Within r2SCAN meta-GGA, monoclinic AgAu₂Sc₂InO₆ (No. 12) is found to have an average volume per atom of 14 Å³ per atom.
rhombohedral La₃Pd₂ (No. 148) was studied in r2SCAN meta-GGA, where its net magnetization equals 0.0 Bohr magnetons per atom.
A (0001) slab of rhombohedral Li₂Pt₂In (No. 166) was studied in the study of adsorption in HSE06 (starting from r2SCAN+rVV10's structures), where its E_ads(O) from HSE06 equals 0.58 eV, its adsorption energy E_ads of CO calculated with the HSE06 hybrid functional equals -1.53 eV and its difference in adsorption energy (O minus CO) at the HSE06 level equals 2.12 eV.
Within HSE06 hybrid DFT, Li3SrCaPN4 (P21/m) is found to have a calculated Eg (direct) of 3.57 eV, a calculated band gap including spin-orbit coupling of 3.47 eV, a crystal density of 3.37 g/cc and a formation energy with respect to competing phases of -3 meV/atom.
Within r2SCAN meta-GGA, tetragonal La₂EuO₂ (No. 139) is found to have an average surface energy of the equilibrium crystal shape of 0.55 J/m², an ECS flatness of 1.28, an equilibrium crystal shape (ECS) elongation of 1, an equilibrium morphology sphericity of 0.90 and a formation energy E_f of 5 nm NPs of -2.282 eV/atom.
A (203̄) slab of monoclinic RuSi₂ (No. 12) was studied in r2SCAN meta-GGA, where its electron work function equals 4.4 eV.
Within r2SCAN meta-GGA, hexagonal Sc₂Ni₁₂P₇ (No. 174) is found to have a modulus of rigidity of 74 GPa and an elastic modulus (E) of 197 GPa.
tetragonal Mn₅Ge₄O₁₈ (No. 113) was studied in r2SCAN meta-GGA, where its modulus of rigidity equals 136 GPa and its elastic modulus (E) equals 347 GPa.
Within r2SCAN meta-GGA, trigonal GdScTeO₆ (No. 150) (remark: the magnetic order is undecided) is found to have a net magnetization of 0.8 Bohr magnetons per atom.
Within r2SCAN meta-GGA, a (101) slab of orthorhombic BaRh₂P₄ (No. 70) is found to have a surface energy per unit area of 0.7 J/m².
orthorhombic TlAsO₄ (thallium(III) arsenate) (No. 63) was studied in r2SCAN+rVV10, where its average volume per atom equals 14 Å³ per atom.
Within r2SCAN+rVV10, a (201̄) slab of monoclinic As₂SeS₂ (No. 12) is found to have a surface energy per unit area of 0.3 J/m².
monoclinic LiWIn₂₆P₂₆ (No. 8) was studied in r2SCAN meta-GGA, where its bulk modulus equals 60 GPa.
Within DFT (PBEsol), a (202̄1) slab of hexagonal CaRh₂Zn₃ (No. 191) is found to have an electron work function of 3.8 eV.
Within HSE06, of the electrons alone, at long wavelengths, tetragonal ordered PbZr₀.₅Ti₀.₅O₃ (No. 99) is found to have a double refraction of 0.046 and a RI of 2.306. As measured, PbZr0.5Ti0.5O3 (alloy, P4mm) has a refractive index of 2.54 (film, ellipsometry at 633 nm).
Within r2SCAN meta-GGA, Rh3Se8 (R-3) is found to have a net magnetization of 0.0 Bohr magnetons per atom.